{"compound": "MgCd₄S₃Te₂", "space_group": "I-4m2", "method": "DFT (r2SCAN)", "remark": "without LO-TO splitting", "highest phonon wavenumber at q = 0 (without LO–TO splitting) [cm-1]": 304}
{"compound": "Sr2In2O5", "space_group": "C2/m", "method": "hybrid DFT (HSE06)", "computed VBM–CBM gap [eV]": 3.03}
{"compound": "Sc₂Pb", "space_group": "P6₃/mmc", "method": "r²SCAN-L", "D(E) averaged from about 0.2 eV below to about 0.2 eV above E_F [states/eV per atom]": 1.633}
{"compound": "Sc₂InGaN₄", "space_group": "Cmmm", "system": "under biaxial strain of +3.6% in the (100) plane", "method": "DFT-PBEsol", "energy relative to the unstrained structure [meV/atom]": 36.34, "⟨σ_∥⟩ (tension positive) [GPa]": 14.01}
{"compound": "Ba₄P₂O", "space_group": "Cmce", "method": "hybrid DFT (HSE06)", "formation enthalpy [eV per atom]": -1.57}
{"compound": "Hf3Zr3AuSn", "space_group": "R3", "method": "DFT-PBEsol", "volume [Å³/atom]": 20.5}
{"compound": "Zn₃HgSSeTe₂", "space_group": "Cm", "method": "PET-OMAD-S (machine-learned potential)", "polycrystalline transverse sound velocity [km/s]": 1.866, "Θ_D (elastic) [K]": 210.9}
{"compound": "Cd₃PbSe₄", "space_group": "R3m", "method": "SevenNet-0 (machine-learned potential)", "lowest q = 0 optical phonon frequency ν_opt (minus sign if imaginary) [cm-1]": 18.60}
{"compound": "sodium tetrathiotantalate (Na₃TaS₄)", "space_group": "P-43m", "method": "SOGGA", "isotropic Poisson ratio (VRH)": 0.310, "v_L (polycrystal) [km/s]": 2.736, "polycrystalline transverse sound velocity [km/s]": 1.436, "Θ_D (elastic) [K]": 139.4}
{"compound": "CaTlSbBr₂Cl₄", "space_group": "C2", "system": "-3% axial strain in the [001] direction", "method": "DD-r²SCANH", "computed E_g (direct) [eV]": 4.894}
{"compound": "ordered KBr₀.₅Cl₀.₅", "space_group": "P-6m2", "method": "PET-OMAD-S+D3(BJ) (machine-learned potential)", "volume [Å³/atom]": 38.6}
{"compound": "Sr₂Pt₃Sn", "space_group": "R-3m", "system": "lattice fixed to that of Sr₂Rh₃Sn", "method": "vdW-DF2", "D(E) averaged from about 0.2 eV below to about 0.2 eV above E_F [states/eV per atom]": 0.493}
{"compound": "SrMgIrGa", "space_group": "R3m", "method": "MACE-MPA-0 (machine-learned potential)", "incompressibility [GPa]": 43}
{"compound": "W₂GeP", "space_group": "P4mm", "method": "SOGGA11", "remark": "without LO-TO splitting", "highest phonon wavenumber at q = 0 (without LO–TO splitting) [cm-1]": 289}
{"compound": "MgZn₄SSe₄", "space_group": "R3m", "system": "under 3 GPa", "method": "DFT (r2SCAN)", "lowest q = 0 optical phonon frequency ν_opt (minus sign if imaginary) [cm-1]": 33.24, "⟨ε_∞⟩": 5.725, "n_avg (long-wavelength limit, mean over directions)": 2.393, "linear birefringence (e-ray index minus o-ray index)": -0.026}
{"compound": "Al₄HfZrN₄", "space_group": "P2/m", "method": "HSE06+D3(BJ)", "D(E) averaged from about 0.4 eV below to about 0.4 eV above E_F [states/eV per atom]": 0.243, "Voigt–Reuss–Hill shear modulus [GPa]": 131.3, "Young's modulus E in the Hill approximation [GPa]": 323.8, "excess enthalpy over a mechanical mixture of R-3m Al₂ZrN₂ and R-3m Al₂HfN₂ [meV/atom]": 1.803, "isotropic Poisson ratio (VRH)": 0.233, "v_L (polycrystal) [km/s]": 7.607}
{"compound": "beta-selenious anhydride", "space_group": "Pmc2₁", "system": "under biaxial strain of +0.8% in the (001) plane", "method": "rVV10", "volume [Å³/atom]": 14.7, "measured": "unstrained SeO2 (P42/mbc): volume 14.58 Å³/atom (139 K, diffraction)"}
{"compound": "cadmium monosulfide (CdS)", "space_group": "R3m", "method": "hybrid DFT (HSE06)", "length of lattice vector a [Å]": 4.168, "c-axis lattice parameter [Å]": 50.84, "crystal density [g/cc]": 4.705, "average distance from each atom to its closest neighbor [Å]": 2.548, "minimum first-shell distance around S [Å]": 2.547, "longest center-to-vertex distance in the S coordination polyhedron [Å]": 2.554, "measured": "CdS (P63mc): density 4.9 g/cm³"}
{"compound": "Hf₃GeO₈", "space_group": "Pmmm", "method": "r²SCANh", "computed E_g (direct) [eV]": 3.076}
{"compound": "Ba₃Rh₆Zn₂Cd", "space_group": "C2/m", "method": "r²SCAN+SOC", "remark": "doubtful: it includes the strain energy of another functional's geometry", "formation enthalpy [eV per atom]": -0.31}
{"compound": "LuSc₃GaN₅", "space_group": "R3m", "method": "DFT-PBEsol", "lowest q = 0 optical phonon frequency ν_opt (minus sign if imaginary) [cm-1]": 79.98}
{"compound": "Li₆PO₅I", "space_group": "F-43m", "method": "DFT (LDA)", "computed VBM–CBM gap [eV]": 5.33}
{"compound": "Cd₄SnS₅", "space_group": "I4/mmm", "system": "under 0.5 GPa", "method": "DFT-PBEsol", "lowest q = 0 optical phonon frequency ν_opt (minus sign if imaginary) [cm-1]": 40.46}
{"compound": "Co₂NiCu₃Sn₆", "space_group": "R-3", "system": "under 4 GPa", "method": "DFT (r2SCAN)", "lowest q = 0 optical phonon frequency ν_opt (minus sign if imaginary) [cm-1]": 82.93}
{"compound": "BaCd₂O₃", "space_group": "P-3m1", "method": "optPBE-vdW", "incompressibility [GPa]": 98}
{"compound": "Nb₆MoRh", "space_group": "Cmmm", "method": "PET-MAD-S 1.6 (machine-learned potential)", "volume [Å³/atom]": 17.1}
{"compound": "ScAuS₂", "space_group": "P3m1", "method": "DFT-PBEsol", "remark": "doubtful", "⟨ε_∞⟩": 11.89, "n_avg (long-wavelength limit, mean over directions)": 3.448}
{"compound": "TaWN", "space_group": "P4/nmm", "method": "TPSS", "formation enthalpy [eV per atom]": -0.76}
{"compound": "SiN₃Cl", "space_group": "P2₁/m", "method": "DFT-PBEsol", "computed VBM–CBM gap [eV]": 1.93}
{"compound": "Sr₂Zn", "space_group": "I4/mmm", "method": "DFT (r2SCAN)", "volume [Å³/atom]": 37.3}
{"compound": "InAl₂PAs₂", "space_group": "P3m1", "system": "+2% axial strain in the [0001] direction", "method": "hybrid DFT (HSE06)", "computed E_g (direct) [eV]": 1.582}
{"compound": "Ir2PdGa3", "space_group": "P4/mmm", "method": "DFT (r2SCAN)", "remark": "without LO-TO splitting", "highest phonon wavenumber at q = 0 (without LO–TO splitting) [cm-1]": 245}